We ran HSE on SnHfSi2O8 [Pm, No. 6] (Pm atomic arrangement with 44% mixed pairs) (remark: doubtful: a label or description may not fit the structure that was computed) and found that its energy relative to the Pm ordering with 22% unlike pairs is 0.000 meV/atom.

We ran HSE06@PBE on ordered W0.5Mo0.5O3 [Pmm2, No. 25] (-1.5% [100] uniaxial strain) and found that its theoretical Eg^dir is 2.426 eV.

We ran LDA (VWN) on TaVCSi [R3m] (at 15 GPa) and found that its DOS near EF (about ±0.2 eV) is 0.883 states/eV per atom and its Fermi velocity averaged over the Fermi surface is 3.486 10⁵ m/s.

We ran HSE06@PBE on ordered Cd0.5Zn0.5S [P3m1, No. 156] (-1.2% [1-100] uniaxial strain) and found that its theoretical Eg^dir is 2.416 eV.

We ran PBE+D3(BJ) on trigonal selenium [P3221, No. 154] (+1% isotropic strain within the (0001) plane) and found that its lattice parameter a is 4.103 Å, its cell parameter along the c axis is 5.106 Å, its theoretical density is 5.286 g/cm^3, its nearest-neighbor distance averaged over all atoms is 2.439 Å, its min. Se–1NN distance is 2.439 Å and its distance from selenium to the furthest atom in its first coordination sphere is 2.439 Å. In the lab, unstrained Se (grey, P3121) shows a density of 4810 kg/m³. In the lab, unstrained Se (hexagonal A8, P3121) shows a = 4.366, c = 4.954 Å.

When Ruddlesden-Popper strontium orthostannate [I4/mmm, No. 139] (-2% isotropic strain within the (100) plane) is calculated with GGA-PBEsol, the electron effective mass is 0.36 m_e.

When Ni3Au [R-3m, No. 166] ([1-100], [11-20] shear strain component = +2.25%) is calculated with GGA-PBEsol, the DOS near EF (about ±0.2 eV) is 1.502 states/eV per atom, the Fermi velocity averaged over the Fermi surface is 2.308 10⁵ m/s, the DOS spin polarization near EF is -75.44 %, the maximum atom-resolved spin moment is 0.665 μB, the energy difference ΔE with respect to the unstrained lattice is 1.460 meV/atom and the shear stress is 1.682 GPa.

We ran optB88-vdW on NbZr2CN2 [P3m1, No. 156] and found that its DOS near EF (about ±0.2 eV) is 0.335 states/eV per atom.

When Sn2ZnO3 [P4/nmm, No. 129] is calculated with rev-vdW-DF2, the lattice parameter a is 3.906 Å, the cell parameter along the c axis is 13.63 Å, the theoretical density is 5.603 g/cm^3 and the nearest-neighbor distance averaged over all atoms is 2.174 Å.

We ran GGA-PBE on SrAg2Ga [R-3m] (on the lattice of SrCu2Ga) and found that its DOS near EF (about ±0.2 eV) is 0.470 states/eV per atom and its Fermi velocity averaged over the Fermi surface is 7.031 10⁵ m/s.

When BaPbSn2O6 [P4/mmm, No. 123] (ε = +1.6% along [110], all other strain components zero) is calculated with r²SCAN, the nearest-neighbor distance averaged over all atoms is 2.226 Å, the min. O–1NN distance is 2.033 Å and the distance from oxygen to the furthest atom in its first coordination sphere is 2.073 Å.

When Sr2ZrPbO6 [P4/mmm, No. 123] (with the lattice vectors of Ba2ZrPbO6) is calculated with DFT-LDA, the bulk elastic modulus is 130 GPa.

When CsLuTi2O6 [Amm2, No. 38] (at a pressure of 4.5 GPa) is calculated with AM05, the hole effective mass (harmonic mean over directions) is 1.415 m_e.

When ordered Mg0.4Cd0.2Zn0.4Te [Imm2, No. 44] is calculated with GGA-PBEsol, the polycrystalline transverse sound velocity is 1.784 km s⁻¹ and the θD from the mean sound velocity is 189.2 K.

We ran HSE06@PBE on ordered In0.5Ga0.5P [P3m1, No. 156] and found that its theoretical Eg^dir is 1.439 eV. In the lab, In0.5Ga0.5P (alloy, F-43m) shows a band gap of 1.9 eV (295 K).

We ran GGA-PBEsol on SrCaFeBiO6 [F-43m, No. 216] and found that its theoretical density is 6.189 g/cm^3, its nearest-neighbor distance averaged over all atoms is 2.097 Å, its lattice parameter a is 8.064 Å and its ⟨dNN⟩ (Sr site, 12-fold coordination) is 2.855 Å.